| crystal | space group | case | method | remark | result | lab value |
|---|---|---|---|---|---|---|
| Cd-Ga compound Cd3Ga5 | Pmm2, orthorhombic | - | r²SCAN | doubtful: it includes the strain energy of another functional's geometry | E_f 0.13 eV per atom | - |
| spinel zinc gallate | - | - | GGA-PBEsol | - | calculated energy band gap 2.47 eV | - |
| CuBr-IV | P4/nmm | +1.5% biaxial strain in the (001) plane | PBE+D3(BJ) | doubtful: the cell may not be fully relaxed | strain energy 0.489 meV/atom; mean in-plane normal stress in the tension-positive convention 0.906 GPa | - |
| Nb-Ru-Al compound NbRu2Al | P4/mmm, tetragonal | +2.4% uniaxial strain along [100], other dimensions held | GGA-PBE | - | average nearest-neighbour interatomic distance 2.692 angstrom; distance from niobium to the closest atom in its first coordination shell 2.717 angstrom; distance from niobium to the furthest atom in its first coordination sphere 2.717 angstrom | - |
| Ba-Ca-Pd-Bi compound BaCaPd4Bi4 | I4/mmm, tetragonal | - | PET-OMAD-S (machine-learned potential) | - | G_VRH 17.07 GPa; Young's modulus (Voigt–Reuss–Hill average) 46.71 GPa; elastic constant C11 74.77 GPa; elastic constant C12 44.12 GPa; elastic constant C13 53.54 GPa; elastic constant C33 85.57 GPa | - |
| Li-Rh-In compound LiRhIn2 | Fm-3m, cubic | - | vdW-DF | - | incompressibility 72 GPa | - |
| Ba2Ni2VF12 (barium nickel vanadium fluoride) | P-1, triclinic | - | PBE+U | - | E_f -3.23 eV per atom | - |
| Hf-W compound Hf2W | Cmmm, orthorhombic | - | LDA | - | atomic volume 18.4 Å3/atom | - |
| rock-salt AgF | Fm-3m | - | SCAN | - | atomic volume 14.7 Å3/atom | volume = 14.89 Å³/atom (diffraction) |
| KCaPbNbO6 | F-43m | - | MACE-MPA-0 (machine-learned potential) | - | E_f -2.13 eV per atom | - |
| Li2GaAlO4 | C2221 | +1% biaxial strain in the (001) plane | SevenNet-0+D3(BJ) (machine-learned potential) | - | strain energy 0.861 meV/atom; mean in-plane normal stress in the tension-positive convention 1.278 GPa | - |
| PdNiAs (palladium nickel arsenide) | P-62m, hexagonal | - | rSCAN | - | average DOS within approximately ±0.2 eV of the Fermi level 0.632 states/eV per atom | - |